DFT results

crystal; space group; method; result; measured
Rb3NpPu3S8; R-3m; r2SCAN+rVV10; "density-of-states mass of conduction electrons 6.2 m0; effective density of states in the conduction band at room temperature 3.9e+20 cm^-3; ΔE to next CB (same spin) 0.03 eV; energy offset to the CBM of the other spin channel 0.90 eV; m_h* 2.9 m0; density-of-states mass m_d* for holes 2.0 m0"; -
Pd8AuGe2; Immm; DFT-r2SCAN; "distance between the nearest palladium and germanium atoms 2.55 Å; shortest Pd–Pd distance 2.71 Å; distance between the nearest palladium and gold atoms 2.72 Å"; -
C26H27NO4; P1; r2SCAN+rVV10; volume per atom 9.0 Å3/atom; -
Na10SrSi12; I-43m; r2SCAN shifted to the HSE06 gap; "direct optical absorption coefficient α at λ = 589 nm 25 per μm; limiting efficiency of a 0.5-micrometre-thick solar cell based on the direct absorption spectrum 27.9 %"; -
K2Y2ZrSe6; C2/m; r2SCAN+rVV10; "C44 18.2 GPa; C55 18.0 GPa; C66 30.3 GPa; C15 -8.0 GPa; C25 6.9 GPa; C35 -0.8 GPa"; -
C4H6Cl2CuN2O2; Pc; r2SCAN+rVV10; volume per atom 10.6 Å3/atom; volume = 10.95 Å³/atom (100 K, diffraction)
VMo4; R-3m; DFT-r2SCAN; "absorption cross section per particle volume (C_abs/V) for a small sphere immersed in water, 400 to 700 nm 9.6 μm²/μm³; absorption cross section per particle volume (C_abs/V) for a small sphere immersed in water, 700 to 1350 nm 3.8 μm²/μm³"; -
La5Zn2O2; Ima2; r2SCAN+rVV10; DOS(E_F) 0.54 per eV per atom; -
Ag4OF2; C2/m; DFT-r2SCAN; "plasma energy ħω_p 0.96 eV; Fermi velocity v_F (rms) 3.46 ×10⁵ m/s; bulk resistivity × electron mean free path 228 ×10⁻¹⁶ Ω m²; ω_p,min 0.56 eV; maximum Drude plasma frequency 1.45 eV; electrical resistivity times electron mean free path (ρ·λ) for transport along the best axis 117 ×10⁻¹⁶ Ω m²"; -
Sc6Rh5Zn; Immm; DFT-r2SCAN; "imaginary dielectric function ε_2 (interband only) at 0.5 eV 132; imaginary dielectric function ε_2 (interband only) at 0.75 eV 64; imaginary dielectric function ε_2 (interband only) at 1 eV 33; imaginary dielectric function ε_2 (interband only) at 1.25 eV 21; imaginary dielectric function ε_2 (interband only) at 1.5 eV 15; imaginary dielectric function ε_2 (interband only) at 2 eV 8.5"; -
MnNiAu; Cmcm; DFT-r2SCAN; "average net Bader charge per Mn atom 0.85 e; average net Bader charge per Ni atom -0.09 e; average net Bader charge per Au atom -0.77 e"; -
Cs5I3Br2; C2/m; r2SCAN+rVV10; effective mass of electrons 0.37 m0; -
Rb3U3SnSe8; R-3m; r2SCAN+rVV10; "Fermi-level DOS projected onto U 6d orbitals (per eV per U atom) 0.15; Fermi-level DOS projected onto U 5f orbitals (per eV per U atom) 1.12; Fermi-level DOS projected onto Sn 5s orbitals (per eV per Sn atom) 0.011; Fermi-level DOS projected onto Sn 5p orbitals (per eV per Sn atom) 0.003; Fermi-level DOS projected onto Se 4p orbitals (per eV per Se atom) 0.055"; -
RbNaCN2; P2/c; DFT-r2SCAN; volume per atom 17.3 Å3/atom; -
NiAsSe; P213; DFT-HSE06; theoretical band gap 0.00 eV; -
LiSi2BO6; Ibam; DFT-r2SCAN; "density-of-states mass of conduction electrons 0.57 m0; effective density of states in the conduction band at room temperature 1.1e+19 cm^-3; gap to the next-higher conduction band 2.49 eV; m_h* 3.1 m0; density-of-states mass m_d* for holes 3.7 m0; N_v at room temperature 1.8e+20 cm^-3"; -